Calculated properties

CoPd (P-6m2), +1.5% uniaxial strain along [0001], other dimensions held / r2SCAN / total magnetic moment per atom 1.2 μB/atom [expt.: unstrained CoPd (alloy, Fm-3m): saturation moment per atom = 1.165 μB (magnetic induction)]
orthorhombic sodium chromium manganese oxide NaCrMnO₄ (Pnma) / PBE+U / average volume per atom 10 Å³/atom
orthorhombic ordered Ge₀.₇₅Si₀.₂₅O₂ (Cmmm), (100) plane strained biaxially by +1.5% / AM05 / harmonic mean of the directional hole effective masses 1.360 m_e
Hg2CuTi-type Ti₂CoSi, (001) plane strained biaxially by -1% / LDA / average volume per atom 13 Å³/atom
rhombohedral iron cobalt sulfide FeCo₃S₈ (R3̄) / PET-OMat-S (machine-learned potential) / average volume per atom 14 Å³/atom
orthorhombic ordered Sc₀.₅Al₀.₂₅In₀.₂₅N (Imma), Imma ordered phase, 46% dissimilar pairs / rev-vdW-DF2 (remark: doubtful: it includes the strain energy of another functional's geometry) / ΔEf -1.3 eV atom⁻¹
TlGaSSe, isolated sheet / PBEsol (remark: doubtful) / ionization energy 6.7 eV
rhombohedral ordered CuBr₀.₅I₀.₅ (R3m) / PET-OMat-S (machine-learned potential) / stiffness matrix element C44 9.90 GPa
cubic Co-Ni-Ti compound Co₃NiTi₄ (Im3̄m) / PBE / theoretical band gap 0.0 eV
rhombohedral indium gallium oxide InGaO₃ (R3̄), (0001) plane strained biaxially by +3.6% / PBE / mean in-plane stress σ∥ (positive = tensile) 11.40 GPa
thortveitite-type Cd₂As₂O₇, (001) plane strained biaxially by +1.5% / PBE / length of lattice vector a 7.224 Å / cell parameter along the b axis 9.385 Å / c-axis length 4.878 Å / density 5.010 g/cm³ / average nearest-neighbor distance 1.818 Å / min. O–1NN distance 1.707 Å [expt.: Cd2As2O7 (C2/m): a = 6.945, b = 9.037, c = 4.853 Å (X-ray diffraction, on the paper's own axes)]
LaLuAl2O6 (Imm2) / PBEsol / average volume per atom 10 Å³/atom
Bi₃SbTe₆, isolated sheet / PBEsol / ionization energy 5.2 eV
C40 VSi₂ (P6₂22), (0001) plane strained biaxially by +3% / PBEsol / lattice strain Δd/d0 of the (0001) planes -0.920 %
tantalum tin telluride TaSnTe₄, isolated sheet, +2% equibiaxial in-plane strain / PBEsol (remark: doubtful) / DOS near EF (about ±0.2 eV) 0.330 states/eV per atom
Bi2FeAlO6 (R3), +3.38% shear strain between [0001] and [11-20] / PET-OMat-S (machine-learned potential) / E(ε) − E(0) 2.150 meV per atom / shear stress 1.669 GPa